| Formula | Space group | System | Method | Remark | Result | observed |
|---|---|---|---|---|---|---|
| YLa | No. 187 | +1.2% (0001) biaxial strain | DFT-PBEsol | - | (0001) out-of-plane strain -0.792 % | - |
| Ti2ZrHf2N5 | No. 8 | +1.2% (010) biaxial strain | DFT-PBE | - | average DOS within approximately ±0.2 eV of the Fermi level 0.408 states/eV per atom; mean in-plane normal stress in the tension-positive convention 6.407 GPa | - |
| MoReS2Te2 | P3m1 | +1.5% biaxial strain in the (0001) plane, other dimensions held | PBE+D3(BJ) | - | average DOS within approximately ±0.4 eV of the Fermi level 0.494 states/eV per atom; strain energy 4.685 meV atom⁻¹; mean in-plane normal stress in the tension-positive convention 2.437 GPa | - |
| Co3MoSi8 | No. 65 | - | DFT (LDA) | - | E_f -0.37 eV atom⁻¹ | - |
| AlB3N3P | P3m1 | - | PET-OMAD-S+D3(BJ) (machine-learned potential) | doubtful: it relaxed to a cell whose proportions differ from the given one's by over 8% | lowest zone-center optical phonon frequency (negative if imaginary) -62.04 cm-1 | - |
| ordered Ta0.6Nb0.4C | No. 12 | - | SevenNet-0 (machine-learned potential) | - | Voigt–Reuss–Hill shear modulus 132.4 GPa; Hill Young's modulus E_H 347.1 GPa; Poisson's ratio (Voigt–Reuss–Hill average) 0.311; polycrystalline P-wave velocity 6.462 km/s; transverse acoustic velocity v_T in polycrystalline form 3.384 km/s; elastic-constant Debye temperature T_D 501.8 K | - |
| Cu6NiPt | No. 123 | - | DFT-PBEsol | - | average DOS within approximately ±0.2 eV of the Fermi level 0.491 states/eV per atom; Voigt–Reuss–Hill shear modulus 64.69 GPa; Hill Young's modulus E_H 175.0 GPa; elastic constant C11 237.7 GPa; elastic constant C12 170.9 GPa; elastic constant C13 183.0 GPa | - |
| GaAs | P63/mmc | - | DFT-PBE | - | atomic volume 19.9 Å^3/atom | GaAs (F-43m): volume 22.59 Å³/atom (diffraction) |
| HfCo3C4 | P63/m | - | DFT-PBE | - | maximum local spin moment 0.000 μB | - |
| ZrSi3O8 | No. 143 | - | GLLB-SC | - | calculated band-gap energy 8.90 eV | - |
| Mo2WNbS8 | No. 25 | uniaxial strain ε = -3% along [100] | DFT-PBE | doubtful | average DOS within approximately ±0.4 eV of the Fermi level 0.234 states/eV per atom | - |
| ordered PbS0.75Te0.25 | No. 8 | - | revPBE | - | hole eff. mass (directional harmonic avg.) 0.542 mₑ | - |